In experiments on bulk Ga0.5In0.5Sb (alloy, F-43m), the band gap is 0.34 eV. At the DFT-PBE level, the (010) face of InGaSb₂ (Cm) (5.8 Å thick film) shows a theoretical band gap of 0.00 eV.
Experimentally, Mo0.5W0.5Se2 (monolayer, P63/mmc) has an optical gap of 1.65 eV (monolayer, 12 K, photoluminescence). At the r2SCAN+rVV10 level, a two-dimensional crystal of WMoSe₄ (C2/m) (2 monolayers) shows a theoretical band gap of 1.38 eV.
According to DFT-PBEsol, a (010)-cut slab of Li₂Ga (approximately 9 Å thick, with Pd on the outermost Li sites) has a theoretical band gap of 0.00 eV.
At the DFT-PBE level, the (112̄0) face of NaScSTe (R3m) (6.0 Å thick film) shows a theoretical band gap of 0.98 eV.
At the PBE0@PBE level, the (100) surface of Ge5Si (Imm2) (4.0 Å film, hydrogen-capped) shows a theoretical band gap of 3.31 eV.
According to HSE06@PBE, K₂MgH₂F₂ (I4/mmm) has a theoretical band gap of 5.95 eV.
At the PBE0@PBE level, the (112̄0) face of KNO₃ (R3m) (11.0 Å thick film) shows a theoretical band gap of 5.99 eV.
Measurements on ZrTiO4 (alloy, Pbcn) find a band gap of 3.65 eV (diffuse reflectance at room temperature). At the HSE03 level, ZrTiO4 (P21) shows a theoretical band gap of 3.86 eV.
In experiments on Si0.5Ge0.5 (alloy, amorphous), the optical gap is 1.43 eV (film, hydrogenated a-Si,Ge:H, about 50 at.% Ge, magnetron sputtered, Tauc plot). According to DFT-HSE06, SiGe (Cm) has a theoretical band gap of 1.07 eV.
At the HSE06@PBE level, the (010) face of monoclinic NaOH (8.4 Å thick film) shows a theoretical band gap of 4.30 eV.
At the DFT (LDA) level, Ge2STe (Cm) shows a theoretical band gap of 0.62 eV.
At the PBE0@PBE level, Bi4S3Se3 (C2/m) shows a theoretical band gap of 1.26 eV.
According to HSE06@PBE, the (100) face of CdHgZnTe₃ (Imm2) (6.7 Å thick film) has a theoretical band gap of 1.87 eV.
According to DFT-PBE, the (100) surface of TiAu2 (I4/mmm) (8.5 Å film) has a theoretical band gap of 0.00 eV.
At the MS2 level, Si₄GeCSn₂ (Cm) shows a theoretical band gap of 0.00 eV.
According to WC, Li₂SiGeO₅ (Cc) has a theoretical band gap of 4.33 eV.